First-principles data

L12 NbCo3 (Pm-3m), +0.8% uniaxial strain along [001] by r²SCAN => theoretical density 9.564 g/cm^3, mean nearest-neighbor separation 2.540 Å, minimum first-shell coordination distance d$_{min}$ of Nb 2.540 Å, longest Nb bond length in the first coordination shell 2.553 Å, strain averaged over the two transverse directions -0.248 %
Sn$_3$IrCe (I4mm) by LDA => density of electronic states g(E) within roughly 0.2 eV on either side of the Fermi level 2.740 states/eV per atom, electron spin polarization in an energy window around E$_F$ 82.28 %, highest spin moment of any atom 0.812 Bohr magnetons
AlInS$_2$ (I$\bar{4}$2d) by HSE => V/N 25 Å³/atom
In$_3$ZnAsTe$_4$ (P1) by AK13 => reciprocal of the direction-averaged inverse hole effective mass 0.335 m0
AlCo$_2$Nb (Fm$\bar{3}$m), lattice parameters set to NbIr$_2$Al values by r²SCAN => mean nearest-neighbor separation 2.707 Å, mean bond length between the Co site and its 8 nearest neighbours 2.707 Å
Hf2Sn3S2Se8 (P3m1), +1.5% biaxial strain in the (0001) plane by HSE06+D3 => unit cell dimension a 3.810 Å, c 31.21 Å, theoretical density 5.964 g/cm^3, mean nearest-neighbor separation 2.663 Å, minimum first-shell coordination distance d$_{min}$ of Sn 2.608 Å, longest Sn bond length in the first coordination shell 2.698 Å
Mg2NiGaO6 (R3) by SevenNet-l3i5 (machine-learned potential) (remark: without LO-TO splitting) => highest phonon wavenumber at q = 0 (without LO–TO splitting) 605 1/cm
rock-salt InTe by r²SCAN => V/N 30 Å³/atom; vs experiment: volume = 29.22 Å³/atom (diffraction)
Hg$_4$SSe$_2$Te (P4mm) by GGA-PBEsol => ΔH$_f$ -0.1 eV per atom
CaInCl3 (R3m) by HSE => unit cell dimension a 7.626 Å, c 9.618 Å, theoretical density 2.687 g/cm^3, mean nearest-neighbor separation 2.770 Å
PbHf$_2$C (P6$_3$/mmc) by r²SCAN => ΔH$_f$ -0.8 eV per atom
W$_3$S$_2$Se$_2$Te$_2$ (P3m1) by rev-vdW-DF2 => theoretical minimum direct energy gap 1.439 eV